Task: estimate the MACE-MPA-0 (machine-learned potential) result for Au6Sn2BiSb3 (Amm2).
Answer: incompressibility 66 GPa

Q: What does PBEsol give for TaNi (P4/nmm) (under biaxial strain of +1.5% in the (001) plane) (remark: without LO-TO splitting)?
A: The highest Γ-point phonon frequency is 222 1/cm.

Q: What does AK13 give for Cs2AuAs (Cmcm)?
A: The orientationally averaged electronic relative permittivity εr,∞ is 5.308 and the n_avg (long-wavelength limit, mean over directions) is 2.304.

Task: estimate the r2SCAN result for B3 aluminium phosphide.
Answer: ω_max(Γ) of the simulation cell 439.3 1/cm

Q: What does PET-MAD-S 1.6 (machine-learned potential) give for RbKTl2Br3Cl (Pm)?
A: The incompressibility is 16 GPa.

Q: What does PBEsol give for LiScS2 (P-3m1)?
A: The V/N is 17 Å³/atom.

Q: What does revTPSS give for LaNi3Si (P4mm)?
A: The electronic density of states near the Fermi level (within about 0.2 eV) is 0.797 states/eV per atom.

Task: estimate the PET-OMAD-S (machine-learned potential) result for ordered PbSi0.25Ge0.75 (P3m1) (at the lattice parameters of Sn4SiGe3) (remark: without LO-TO splitting).
Answer: highest Γ-point phonon frequency 365 1/cm

Q: What does SG4 give for PdSnTe2 (R-3m)?
A: The electronic density of states near the Fermi level (within about 0.2 eV) is 0.528 states/eV per atom and the average electron speed at the Fermi level is 8.593 10⁵ m/s.

Q: What does PET-OMat-S (machine-learned potential) give for SbAsO4 (I41md)?
A: The lowest optical-branch frequency at the BZ center (negative for an imaginary mode) is -114.4 1/cm.

Q: What does r2SCAN give for TaW3 (Immm) (-2% biaxial strain in the (001) plane)?
A: The lowest optical-branch frequency at the BZ center (negative for an imaginary mode) is 140.9 1/cm.

Task: estimate the PBEsol result for ZnInGaS4 (I-4) (remark: without LO-TO splitting).
Answer: highest Γ-point phonon frequency 358 1/cm

Q: What does optB88-vdW give for CuInSiS4 (I-4)?
A: The formation energy from the elements is -0.7 eV/atom.

Task: estimate the HSE06 result for NaKInGaF6 (F-43m) (+4.5% shear strain between [001] and [110]) (remark: without LO-TO splitting).
Answer: highest Γ-point phonon frequency 531 1/cm

Q: What does HSE06 give for YScCu (P4/nmm)?
A: The formation energy from the elements is -0.2 eV/atom.

Task: estimate the LDA result for InGaAl3As5 (Imm2).
Answer: average electron effective mass 0.08 mₑ

Task: estimate the HSE06 result for CsAuMgTe2 (Cmme) (under biaxial strain of +3% in the (010) plane).
Answer: V/N 38 Å³/atom

Task: estimate the PBEsol result for AlNi (R-3m) (remark: without LO-TO splitting).
Answer: highest Γ-point phonon frequency 355 1/cm

Q: What does r2SCAN give for BaGa2Si2 (P-3m1) (at the lattice parameters of BaAl2Si2)?
A: The out-of-plane (c-axis) ρλ product is 67.47 10⁻¹⁶ Ω m².

Task: estimate the r2SCAN+rVV10 result for SrAl2O4 (Ama2).
Answer: V/N 14 Å³/atom
Experimentally, SrAl2O4 (P21) has a volume of 13.71 Å³/atom (diffraction).

Task: estimate the r2SCANh result for Zn3S2Te (I-4m2) (under biaxial strain of +1.2% in the (001) plane).
Answer: calculated lowest direct bandgap 2.225 eV

Q: What does r2SCAN give for ordered In0.6Ga0.4P0.8Sb0.2 (R3m) (under biaxial strain of -0.8% in the (0001) plane)?
A: The V/N is 25 Å³/atom.

Q: What does WC give for CaCu2SiS4 (I-42m)?
A: The hole effective mass mh* harmonically averaged over directions is 0.805 mₑ.

Task: estimate the PET-OMAD-S (machine-learned potential) result for Ag3Ga (P-6m2).
Answer: incompressibility 102 GPa